Calculations on Ba3HfO9Ti2 in Cm (biaxial ε_∥ = -0.75%, (001) plane) with GGA-PBEsol yield a mean atomic volume of 13.1 Å3/atom.
With MACE-MPA-0 (machine-learned potential), we obtain for Mg2Pt3Zn in R-3m a mean atomic volume of 16.9 Å3/atom.
With GGA-PBE, we obtain for Co2NiS4 in Fd-3m a mean atomic volume of 14.6 Å3/atom.
With PW91, we obtain for InLiO in P4/mmm a mean atomic volume of 14.0 Å3/atom.
Calculations on Ge2O8SiW in P3 with rev-vdW-DF2 yield a mean atomic volume of 20.1 Å3/atom.
With PET-OMAD-S (machine-learned potential), we obtain for MgSnCd2Se4 in C2/m (at 12 GPa) a mean atomic volume of 19.7 Å3/atom.
Calculations on Nb3AlCN3 in Pmm2 with GGA-PBE yield a mean atomic volume of 10.5 Å3/atom.
With vdW-DF-C09, we obtain for hexagonal La2O3 in P-3m1 a mean atomic volume of 16.0 Å3/atom. As measured, La2O3 (Ia-3) has a volume of 18.62 Å³/atom (diffraction).
Calculations on alpha-Fe2O3 (biaxial ε_∥ = +4.5%, (0001) plane) with GGA-PBE yield a mean atomic volume of 10.7 Å3/atom. When unstrained Fe2O3 (R-3c) is measured, the volume is 10.06 Å³/atom (diffraction).
Calculations on FO2Ta in P42/mmc (under an applied pressure of 4.5 GPa) with PET-MAD-S 1.6 (machine-learned potential) yield a mean atomic volume of 14.6 Å3/atom.
Calculations on LiNaO4Ta2 in P-3m1 (biaxial ε_∥ = -0.8%, (0001) plane) with GGA-PBE yield a mean atomic volume of 10.3 Å3/atom.
With GGA-PBE, we obtain for VMn in Pm-3m a mean atomic volume of 11.8 Å3/atom. As measured, it has a volume of 12.19 Å³/atom (diffraction).
Calculations on cubic MoO6Sr2Zn (under an applied pressure of 2.5 GPa) with GGA-PBE yield a mean atomic volume of 12.7 Å3/atom. In the lab, MoO6Sr2Zn (I4/m) at ambient pressure shows a volume of 12.46 Å³/atom (diffraction).
Calculations on Cl6Mo in Im-3m with LDA yield a mean atomic volume of 31.1 Å3/atom.
Calculations on cubic Br3CsPb in Pm-3m (biaxial ε_∥ = +3%, (111) plane) with WC yield a mean atomic volume of 41.3 Å3/atom. Experiment gives unstrained Br3CsPb (Pm-3m) a volume of 40.45 Å³/atom (diffraction).
Calculations on KTlAl2F8 in Cmmm (+2% biaxial strain in the (001) plane) with GGA-PBEsol yield a mean atomic volume of 13.9 Å3/atom.
Calculations on ordered Sn0.2Si0.8C in P3m1 (+1.5% uniaxial strain parallel to [11-20]) with PET-OMAD-S+D3(BJ) (machine-learned potential) yield a mean atomic volume of 11.3 Å3/atom.
Calculations on ordered CaSe0.5Te0.5 in R-3m with PET-OMAD-S (machine-learned potential) yield a mean atomic volume of 28.1 Å3/atom.
With r2SCAN+rVV10, we obtain for InGa3Se4 in P3m1 (+1% biaxial strain in the (0001) plane) a mean atomic volume of 26.0 Å3/atom.
With PET-OMat-S (machine-learned potential), we obtain for GeSi7 in P-43m (-0.75% biaxial strain in the (001) plane) a mean atomic volume of 20.6 Å3/atom.
Calculations on B2N3Sc in R32 with r2SCAN+D3(BJ) yield a mean atomic volume of 11.3 Å3/atom.
Calculations on tetragonal BiClO in P4/nmm (+2% uniaxial strain parallel to [001]) with LDA yield a mean atomic volume of 17.9 Å3/atom. In experiments on unstrained BiClO (P4/nmm), the volume is 18.49 Å³/atom (293 K, diffraction).
With r²SCAN, we obtain for O8Ru2TiW in P2/m a mean atomic volume of 10.8 Å3/atom.
With GGA-PBE, we obtain for Al2PAs in P-4m2 a mean atomic volume of 22.2 Å3/atom.